monoclinic ordered In$_{0.2}$Al$_{0.8}$As$_{0.8}$Sb$_{0.2}$ in Cm, No. 8 by optPBE-vdW → calculated E$_{gap}$ 0.39 eV
tetragonal BaPb$_2$F$_5$I in P4/nmm, No. 129 by HISS → calculated E$_{gap}$ 4.35 eV
orthorhombic Cs$_3$AgF$_4$ (100) surface in Immm, No. 71, film thickness 6.0 Å by r2SCAN+rVV10 → calculated E$_{gap}$ 1.32 eV
trigonal NiPtBi$_2$ (10-10) surface in P-3m1, No. 164, film thickness 11.1 Å by vdW-DF-C09 → calculated E$_{gap}$ 0.00 eV
HfGeTe, (100) film, about 10 Å thick, with Pb for the outermost Ge by vdW-DF3-opt2 → calculated E$_{gap}$ 0.00 eV
Rh2NiGa3 in P4/mmm by HSE06 → calculated E$_{gap}$ 0.00 eV
cubic GeTe in Fm-3m, No. 225 by PBE0-1/3 → calculated E$_{gap}$ 1.57 eV; vs expt.: GeTe (distorted rock salt, R3m): band gap 0.6 eV
orthorhombic AgHgSI (010) surface in P2$_1$2$_1$2$_1$, No. 19, film thickness 3.8 Å by GW (G0W0 from PBE) → calculated E$_{gap}$ 4.20 eV
C14 TiZn$_2$ (10-10) surface, film thickness 13.0 Å by HSE06 → calculated E$_{gap}$ 0.00 eV
LaPtAuSi2, (100) film, about 11 Å thick (on the ordered crystal's own axes), with Pd for the outermost Au by PBEsol → calculated E$_{gap}$ 0.00 eV
triclinic K$_4$As$_3$PH$_4$ in P1, No. 1 by r2SCAN50 → calculated E$_{gap}$ 4.54 eV
tetragonal Sc$_2$InN$_3$ (100) surface in P4/nmm, No. 129, film thickness 6.4 Å by MS-B86bl (remark: doubtful: the gap is so narrow that the bands may be crossed or inverted) → calculated E$_{gap}$ 0.12 eV